{"compound": "BaCaTi2O6", "space_group": "P4/mmm, No. 123", "method": "MACE-MPA-0 (machine-learned potential)", "formation enthalpy [eV per atom]": -3.23}
{"compound": "TiW3", "space_group": "P2/m, No. 10", "system": "under uniaxial strain of +1.5% in the [001] direction", "method": "PET-MAD-S 1.6 (machine-learned potential)", "mean atomic volume [Å^3/atom]": 16.1}
{"compound": "Sr3VRu2O9", "space_group": "P63/mmc, No. 194", "method": "PBE+U", "mean atomic volume [Å^3/atom]": 12.5}
{"compound": "FePdNiPt", "space_group": "P4/mmm, No. 123", "method": "PBEsol", "remark": "doubtful: the average over energy may be far from the value at the Fermi level itself, and can even change the other way", "mean density of states in a window of roughly ±0.2 eV centred on E_F [states/eV per atom]": 0.942}
{"compound": "GaAlO3", "space_group": "Cm", "system": "+3% uniaxial strain along [100]", "method": "PBE", "mean atomic volume [Å^3/atom]": 10.4}
{"compound": "SnGe2SiO8", "space_group": "Pmmn, No. 59", "method": "PBEsol", "mean atomic volume [Å^3/atom]": 9.7}
{"compound": "Pd3Mg", "space_group": "I4/mmm", "system": "on the lattice of Pd3Tl", "method": "PBEsol", "mean density of states in a window of roughly ±0.2 eV centred on E_F [states/eV per atom]": 0.972}
{"compound": "Co3Pt2Ni3", "space_group": "P-4m2, No. 115", "system": "under biaxial strain of +1.6% in the (001) plane", "method": "PBE", "mean density of states in a window of roughly ±0.2 eV centred on E_F [states/eV per atom]": 1.177, "spin polarisation of the electronic states near the Fermi level [%]": -66.40, "largest local magnetic moment (spin contribution) [μB]": 1.752}
{"compound": "YGa3O6", "space_group": "R3, No. 146", "system": "under biaxial strain of -1% in the (0001) plane", "method": "r²SCAN+D3(BJ)-ATM", "calculated energy gap [eV]": 3.85}
{"compound": "Cd2GeSiO6", "space_group": "R3, No. 146", "method": "MACE-MPA-0 (machine-learned potential)", "lowest ω_opt(Γ) (< 0 if imaginary) [cm⁻¹]": 108.0}
{"compound": "hcp Co", "space_group": "P63/mmc", "system": "+2.4% biaxial strain in the (0001) plane, other dimensions held", "method": "MEAM (force field)", "lowest ω_opt(Γ) (< 0 if imaginary) [cm⁻¹]": 155.3}
{"compound": "Na2NiF6", "space_group": "Fm-3m, No. 225", "method": "PBE", "lowest ω_opt(Γ) (< 0 if imaginary) [cm⁻¹]": -100.8, "average high-frequency dielectric constant": 2.570, "long-wavelength refractive index n_∞ averaged over polarisation directions": 1.603, "birefringence (n_e − n_o)": 0.000}
{"compound": "B6N5P", "space_group": "R32", "method": "PBE0@PBE", "calculated energy gap [eV]": 3.28}
{"compound": "LaMn2Li3", "space_group": "P6/mmm", "system": "-1.2% uniaxial strain along [1-100]", "method": "PW91", "net magnetic moment μ [Bohr magnetons per atom]": 0.00}
{"compound": "half-Heusler yttrium palladium bismuthide", "space_group": "F-43m, No. 216", "method": "SevenNet-0 (machine-learned potential)", "formation enthalpy [eV per atom]": -0.95}
{"compound": "aurous bromide", "space_group": "I41/amd, No. 141", "system": "at 2 gigapascals", "observed": "AuBr (I41/amd) at ambient pressure: volume = 27.85 Å³/atom (diffraction)", "method": "MACE-MPA-0 (machine-learned potential)", "mean atomic volume [Å^3/atom]": 28.6}
{"compound": "YAl3N4", "space_group": "Cmmm, No. 65", "method": "PBE", "mean atomic volume [Å^3/atom]": 10.1}
{"compound": "zirconium disulphide", "system": "two-dimensional crystal, strained -1.5% along both in-plane axes", "method": "PBEsol", "remark": "without LO-TO splitting", "ω_max(Γ) [cm⁻¹]": 354}
{"compound": "IrRh2Al3", "space_group": "C2/m, No. 12", "system": "under biaxial strain of -3.6% in the (001) plane", "method": "PBEsol", "longest Rh bond length in the first coordination shell [Å]": 2.602, "ε_zz (z normal to the (001) plane) [%]": 2.705}
{"compound": "TiTaWAl9", "space_group": "Fmm2", "method": "PET-OMat-S (machine-learned potential)", "remark": "without LO-TO splitting", "ω_max(Γ) [cm⁻¹]": 392}
{"compound": "calcium difluoride", "space_group": "Pnma, No. 62", "system": "at 2.5 gigapascals", "method": "rSCAN", "remark": "doubtful: it includes the strain energy of another functional's geometry", "enthalpy relative to the fluorite phase [meV atom⁻¹]": 16.60}
{"compound": "BaCaSb4", "space_group": "Pm", "system": "-3% biaxial strain in the (100) plane, other dimensions held", "method": "PW91", "remark": "doubtful: the k-mesh, or the interpolation on it, may be too coarse", "mean density of states in a window of roughly ±0.2 eV centred on E_F [states/eV per atom]": 0.270}
{"compound": "V2CO", "space_group": "R-3m, No. 166", "system": "under biaxial strain of +2% in the (0001) plane", "method": "PBEsol", "ε_zz (z normal to the (0001) plane) [%]": -1.556}
{"compound": "Hf2TaNb2C5", "space_group": "C2/m, No. 12", "method": "r2SCAN", "shortest Ta–neighbor distance in the first coordination shell [Å]": 2.240, "longest Ta bond length in the first coordination shell [Å]": 2.250}
{"compound": "K4Cu3FeF12", "space_group": "Amm2, No. 38", "method": "PBE+U", "formation enthalpy [eV per atom]": -2.50}
{"compound": "Pb3ZrTi2O9", "space_group": "P4mm", "method": "PBEsol", "remark": "doubtful: it relaxed to a cell whose proportions differ from the given one's by over 8%", "formation enthalpy [eV per atom]": -2.47}
{"compound": "Ga5Al3P4As4", "space_group": "Cm, No. 8", "method": "HSE06", "calculated energy gap [eV]": 2.03}
{"compound": "Mo4S3Se4Te", "space_group": "Cm, No. 8", "method": "PET-MAD-S 1.6+D3(BJ) (machine-learned potential)", "bulk elastic modulus [GPa]": 43}
{"compound": "B19 AuCd", "space_group": "Pmma", "observed": "volume = 18.27 Å³/atom (diffraction)", "method": "PBEsol", "mean atomic volume [Å^3/atom]": 18.2}
{"compound": "HfTa2Nb2N5", "space_group": "Amm2", "method": "LDA", "remark": "doubtful: it includes the strain energy of another functional's geometry", "formation enthalpy [eV per atom]": -1.76}
{"compound": "AgH4BiO4", "space_group": "P2/m, No. 10", "method": "MACE-MPA-0+D3(BJ) (machine-learned potential)", "mean atomic volume [Å^3/atom]": 11.1}
{"compound": "SnBiInTe4", "system": "two-dimensional crystal, strained +1.5% along both in-plane axes", "method": "PBEsol", "remark": "doubtful", "electron affinity [eV]": 4.58}